DFT results

Q: What does r2SCAN+rVV10 give for the (010) surface of TiSi in Cmmm (10.3 Å film) (remark: doubtful: it includes the strain energy of another functional's geometry)?
A: The surface energy per unit area is 1.44 J m-2.

Task: estimate the N12 result for the (100) surface of RbTl2F7 in Cmmm (6.9 Å film) (remark: doubtful: it includes the strain energy of another functional's geometry).
Answer: surface energy per unit area 0.19 J m-2

Task: estimate the HISS result for fluorite CeO<sub>2</sub> (111) (9.3-Å-thick slab).
Answer: valence band maximum below the vacuum level 7.79 eV
When CeO2 (Fm-3m) is measured, the ionisation energy is 7.55 eV (film, (111) face, photoelectron spectroscopy).

Q: What does HISS+SOC give for CdZn<sub>4</sub>S<sub>3</sub>Te<sub>2</sub> (010) in Imm2, no. 44 (8.1-Å-thick slab)?
A: The valence band maximum below the vacuum level is 5.55 eV.